DFT results

rSCAN predicts that hexagonal zinc selenide has a theoretical smallest valence-to-conduction band gap at the same k-point of 1.731 eV. In the lab, it shows a band gap of 2.8 eV (wurtzite, 0 K, direct). PET-OMat-S (machine-learned potential) predicts that TaNbMo2P4 [Imm2] has a Hill-averaged shear modulus G_H of 127.6 GPa, an isotropic Young's modulus in the Voigt–Reuss–Hill (VRH) scheme of 314.8 GPa, a Poisson's ratio ν_H in the Hill approximation of 0.233, an aggregate compressional wave velocity V_P of 6.758 km s⁻¹, a v_t (polycrystal) of 3.986 km s⁻¹ and a Debye temperature from elastic wave velocities of 530.4 K. r2SCAN predicts that NbHfCN [P4/mmm, #123] (remark: doubtful: it includes the strain energy of another functional's geometry) has a ΔE_f of -1.33 eV/atom. r2SCAN+SOC gives rock-salt ScN [Fm-3m] (remark: without LO-TO splitting) a maximum zone-center phonon frequency (no LO-TO splitting) of 301 1/cm. Measurements on ScN (Fm-3m) find a highest zone-centre phonon of 340.7 cm⁻¹ (film, spectroscopic ellipsometry).